Simulation summary

At the DFT-PBE level, Sb2AsPO10 (#5) (+0.75% uniaxial strain along [001]) shows a volume per atom of 13.6 Å³ per atom.

At the DFT-PBEsol level, MoNbN2 (#164) shows a volume per atom of 10.2 Å³ per atom.

At the DFT (LDA) level, V3Ti4N7 (#12) (+2% uniaxial strain along [100]) shows a volume per atom of 8.8 Å³ per atom.

According to vdW-DF-C09, WNbN2Cl2 (#8) (+2.4% biaxial strain in the (100) plane) has a volume per atom of 15.5 Å³ per atom.

At the MEAM (force field) level, Mn3Fe2Ni5 (P4/mmm) (+1.5% biaxial strain in the (001) plane) shows a volume per atom of 11.8 Å³ per atom.

According to PET-OMat-S (machine-learned potential), Ga6NP2As3 (#156) has a volume per atom of 20.8 Å³ per atom.

According to DFT (LDA), Ni2SSe (#156) has a volume per atom of 15.8 Å³ per atom.

At the PET-MAD-S 1.6 (machine-learned potential) level, CuPdLa2Sb4 (#115) (-1.5% biaxial strain in the (001) plane) shows a volume per atom of 25.0 Å³ per atom.

At the DFT (r2SCAN) level, Nb3MoRu4 (Pmmm) (at 20 GPa) shows a volume per atom of 14.5 Å³ per atom.

At the DFT-PBE level, PtRuNa4Sb4 (#12) shows a volume per atom of 25.8 Å³ per atom.

At the MACE-MPA-0 (machine-learned potential) level, lead metaniobate (PbNb2O6) (#146) shows a volume per atom of 14.5 Å³ per atom. In experiments on PbNb2O6 (R3m), the volume is 13.62 Å³/atom (diffraction).

At the vdW-DF-C09 level, MoWS6 (#123) (at 4 GPa) shows a volume per atom of 24.3 Å³ per atom.

At the rigid-ion Morse (force field) level, SnFe2BaO6 (#146) shows a volume per atom of 12.2 Å³ per atom.

At the LAK level, NaCl-type cesium iodide (-3% biaxial strain in the (001) plane) shows a volume per atom of 55.2 Å³ per atom. Measurements on unstrained CsI (Pm-3m) find a volume of 47.62 Å³/atom (diffraction).

At the DFT (r2SCAN) level, fluorite-type strontium fluoride shows a volume per atom of 16.2 Å³ per atom. Experiment gives it a volume of 15.54 Å³/atom (diffraction).

At the PET-OMAD-S (machine-learned potential) level, AgCdPO4 (#63) (-1.5% biaxial strain in the (001) plane) shows a volume per atom of 12.2 Å³ per atom.

At the DFT-PBEsol level, Mn2IrBa3O9 (#160) shows a volume per atom of 13.0 Å³ per atom.

According to DFT-PBEsol, Ge2ZrTiO6 (#25) (at 6 GPa) has a volume per atom of 12.3 Å³ per atom.

According to DFT (r2SCAN), WCsN2F (#123) has a volume per atom of 14.8 Å³ per atom.

At the PBE+D3 level, Sn2Ge5Si (#42) shows a volume per atom of 26.6 Å³ per atom.

At the PET-OMat-S (machine-learned potential) level, Re2AgGa (P4/mmm) shows a volume per atom of 15.3 Å³ per atom.

According to SevenNet-0 (machine-learned potential), Pd2GeSi (Pmn21) (+0.75% uniaxial strain along [001]) has a volume per atom of 15.7 Å³ per atom.

At the r²SCAN+D3(BJ) level, MnC2O6 (P21/c) (spins alternating (001) planes) shows a volume per atom of 13.3 Å³ per atom. Experimentally, MnC2O6 (C2/c) has a volume of 14.68 Å³/atom (diffraction).

At the SevenNet-0 (machine-learned potential) level, Ga2AgHf (#123) shows a volume per atom of 17.8 Å³ per atom.

According to DFT-PBEsol, MgSiO3 (R3c) (+1.5% uniaxial strain along [0001]) has a volume per atom of 8.6 Å³ per atom. When unstrained MgSiO3 (Pbca) is measured, the volume is 10.41 Å³/atom (diffraction).

At the RPBE level, AlAgLi2 (#225) shows a volume per atom of 16.2 Å³ per atom. Experiment gives AlAgLi2 (F-43m) a volume of 16.00 Å³/atom (diffraction).

At the DFT (LDA) level, cubic CsPbF3 (Pm-3m) (-0.5% uniaxial strain along [111]) shows a volume per atom of 21.0 Å³ per atom. As measured, unstrained CsPbF3 (Pm-3m) has a volume of 21.77 Å³/atom (diffraction).

According to DFT (r2SCAN), Zr4GeSb7 (#6) (+0.8% biaxial strain in the (001) plane) has a volume per atom of 23.8 Å³ per atom.

According to DFT (LDA), GeTiO4 (Pmn21) has a volume per atom of 9.6 Å³ per atom.

At the PET-MAD-S 1.6 (machine-learned potential) level, PbGe5 (C2/m) (+1.5% uniaxial strain along [100]) shows a volume per atom of 26.1 Å³ per atom.

According to r²SCAN+rVV10, dolomite MgCaC2O6 (#148) has a volume per atom of 10.5 Å³ per atom. Measurements on it find a volume of 10.67 Å³/atom (diffraction).

At the rev-vdW-DF2 level, GaPbTe (R-3m) (-1% biaxial strain in the (0001) plane) shows a volume per atom of 31.8 Å³ per atom.